Computed values

r2SCAN+U gives Mn₃Cu₂F₁₀ [P1] a formation energy of -2.48 eV/atom.
DFT (r2SCAN) gives Ni₃CuO₄ [C2/m] a density of 6.83 g/cm³, an energy above competing phases of 18 meV/atom and a cohesive energy of 4.70 eV/atom.
DFT (r2SCAN) gives orthorhombic MnDyO₃ a volume of 11.2 Å³/atom. Experiment gives it a volume of 11.38 Å³/atom (diffraction).
the Wannier-Mott model (on r2SCAN's masses and permittivity) predicts that Mg₂Rb₂AsP [P4mm] has a theoretical binding energy of the exciton that the optical gap counts of 0.06 eV.
DFT (PBE) predicts that Sn₂Au₇Rb₄ [R3̄m] has a volume of 31.7 Å³/atom. When Sn2Au7Rb4 (R-3m) is measured, the volume is 29.88 Å³/atom (diffraction).
DFT (PBEsol) gives TaEuBa₂O₆ [R3̄] an energy to lift an f electron into the empty bands, in the Hubbard-I limit of 7.2 eV.
DFT (r2SCAN) predicts that Ti₂Eu₂O₇ [C2/m] has a formation energy of -3.26 eV/atom. Experiment gives Ti2Eu2O7 (Fd-3m) a formation enthalpy of -3647 kJ/mol (powder, 298.15 K, oxide melt solution calorimetry).
hybrid DFT (HSE06) predicts that MgBa₂H₆ [P3̄m1] has a net magnetic moment of 0.00 μB/atom.
r2SCANh predicts that ThLaN₂Cl [P3m1] has a theoretical band gap of 2.55 eV.
DFT (r2SCAN) predicts that NiUAs₂ [P4/nmm] has a largest atomic moment of 2.18 μB, a magnetisation of 0.00 T, a size of the spin polarisation at Fermi level of 0.0 % and a lead of parallel spins over the best other order of -13 meV per magnetic atom.
DFT (r2SCAN) gives PdBa₈Te₅O₂₄ [R3m] a theoretical band gap of 0.82 eV.
hybrid DFT (HSE06) gives YNaSe₂ [C2/m] a theoretical band gap of 1.87 eV.